Simulation summary

DFT (PBE) run on Cs2MnS2 (Ibam) finished: total magnetic moment per atom = 1.00 μB/atom
WC run on lithium cobalt(II) phosphate (I-4) finished: total magnetic moment per atom = 0.43 μB/atom [experimental value: LiCoPO4 (olivine, orthorhombic, Pnma): saturation moment per atom = 0.5143 μB (along b, pulsed-field magnetization)]